mBEEF predicts that LaZr₇Si₄ (space group No. 71) (closely spaced dopants) (remark: doubtful: it includes the strain energy of another functional's geometry) has a pairwise interaction energy ΔE_int (positive = repulsive) of -0.180 eV. r2SCAN predicts that a neutral Mo-on-P antisite (site 4 of 7) in Ta2W2Mo3P7 (space group P3m1) (56-atom cell, from the pure elements) has a defect formation enthalpy ΔHf of 5.08 eV. HSE06 predicts that Rb₂PdCl₃I(110) (space group No. 38) (film thickness 4.1 Å) has a surface energy per unit area of 0.11 J/m². r2SCAN predicts that InAl₂GaP₂Sb₂ (space group No. 1) (remark: doubtful) has a CBM effective mass of 0.20 m₀. r2SCAN+SOC predicts that the (001) surface of Sc8Ta (space group I4/mmm) (6.7 Å film) has an E_vac − EF of 3.20 eV. AM05 gives the (010) surface of TiAl (space group Pmma) (17.4 Å film) an E_vac − EF of 3.59 eV. WC gives MoCo₂(001) (space group No. 63) (film thickness 8.2 Å) (remark: doubtful: it includes the strain energy of another functional's geometry) a surface energy per unit area of 3.07 J/m². PBEsol gives Sr₂Fe₃O₃S₂ (space group No. 55) a near-Fermi-level density of states (DOS, window half-width ≈ 0.4 eV) of 0.537 states/eV per atom, a spin polarisation of the electronic states near the Fermi level of -42.15 % and a highest spin moment of any atom of 3.094 Bohr magnetons. When it is measured, the ordered moment is 3.6 μB (for Fe, 2 K, neutron powder diffraction).